Task: estimate the MACE-MPA-0 (machine-learned potential) result for Ti2NBr (space group Pmm2) (biaxially strained by +1.5% in the (001) plane).
Answer: volume 14.8 Å³ per atom

Q: What does DFT (LDA) give for 2H-CdI2?
A: The volume is 33.6 Å³ per atom.
Measurements on CdI2 (P3m1) find a volume of 35.47 Å³/atom (diffraction).

Q: What does DFT (PBEsol) give for VTe (space group Cmcm)?
A: The volume is 20.7 Å³ per atom.
Experimentally, VTe (P63/mmc) has a volume of 20.61 Å³/atom (diffraction).

Task: estimate the DFT (PBE) result for BaSrHfTiO6 (space group Pmm2).
Answer: volume 13.7 Å³ per atom

Task: estimate the PET-OMat-S (machine-learned potential) result for ordered Ta0.5Nb0.5Co2 (space group F-43m) ([001] axis strained uniaxially by -1.6%).
Answer: volume 12.6 Å³ per atom

Q: What does PET-OMAD-S (machine-learned potential) give for Pt2InP (space group Pmn21)?
A: The volume is 16.8 Å³ per atom.

Task: estimate the DFT (PBEsol) result for ScGaAl2N4 (space group P3m1).
Answer: volume 11.6 Å³ per atom

Q: What does DFT (PBEsol) give for Na9Ga4 (space group Cmcm)?
A: The volume is 25.8 Å³ per atom.

Q: What does MACE-MPA-0 (machine-learned potential) give for ordered Mg0.5Zn0.5O (space group R-3m) ([0001] axis strained uniaxially by +4.5%)?
A: The volume is 10.2 Å³ per atom.

Q: What does SCAN give for PbSnSeTe (space group P4/mmm) (-1.5% biaxial strain in the (001) plane)?
A: The volume is 30.0 Å³ per atom.

Q: What does MACE-MPA-0 (machine-learned potential) give for ordered Sn0.5Ge0.5O2 (space group Immm)?
A: The volume is 11.2 Å³ per atom.

Q: What does SevenNet-l3i5+D3(BJ) (machine-learned potential) give for HgZn7S6Se2 (space group Cm)?
A: The volume is 21.1 Å³ per atom.